Calculated properties

With HSE, we obtain for Ba2HgO3 (R-3m) a calculated energy band gap of 3.56 eV. With r²SCAN, we obtain for AgAsO₃ (112̄0) (No. 148) an E_surf of 0.54 J/m2. Calculations on SrAlTaO₅ (No. 15) with HSE yield a calculated energy band gap of 5.54 eV. Calculations on Cu₆MoO₈ (No. 148) with r2SCAN+U yield a maximum local magnetic moment of 1.29 μ_B, a magnetisation μ0M of 0.00 T and a lowest energy among non-FM spin configurations, referenced to FM of -50 meV per magnetic atom. With r²SCAN, we obtain for Zr3RuO (Cmcm) a formation energy of -1.43 eV/atom. With HSE, we obtain for GdAlO₃ perovskite a calculated minimum vertical gap between the valence and conduction bands of 6.83 eV and a bandgap calculated with spin–orbit coupling (SOC) of 6.63 eV. Measurements on it find an optical gap of 7.08 eV (host exciton energy). Calculations on SrSn₂O₃ (No. 62) with r2SCAN+rVV10 yield an average volume per atom of 19.6 Å3/atom. With phonons at Γ and the response to a field (r2SCAN), we obtain for BaSe₂S (No. 113) a low-frequency dielectric constant used as input to AMSET of 12.8 and a ħω_po of 16 meV. With r²SCAN, we obtain for the (111) surface of Ti2Si (I4/mcm) an E_surf of 2.45 J/m2. With PBEsol, at 300 K with vibrations, we obtain for Nd₂NiMnO₆ double perovskite a V(300 K) from PBEsol including phonons of 11.23 Å3/atom. With r²SCAN, we obtain for Zr₃GeO₈ (No. 121) a κL along a at 600 K (BTE, r2SCAN) of 2.79 W/m-K, a lattice thermal conductivity along the b axis at 600 K (BTE, r2SCAN) of 2.79 W/m-K, a lattice thermal conductivity along the c axis at 600 K (BTE, r2SCAN) of 2.34 W/m-K, a phonon mean free path at 50% cumulative lattice thermal conductivity at 600 K (BTE, r2SCAN) of 3.8 nm, a r2SCAN-BTE orientationally averaged lattice thermal conductivity at 600 K in the isotopically pure limit of 2.64 W/m-K and a four-phonon scattering fraction for heat-carrying modes at 600 K from the Boltzmann transport equation with r2SCAN of 15.4 %. Calculations on BiU₂N₂ (No. 139) with r²SCAN yield a maximum local magnetic moment of 1.41 μ_B, a magnetisation μ0M of 0.37 T, a magnitude of the spin polarisation of the Fermi-level density of states of 68 % and a lowest energy among non-FM spin configurations, referenced to FM of 9 meV per magnetic atom.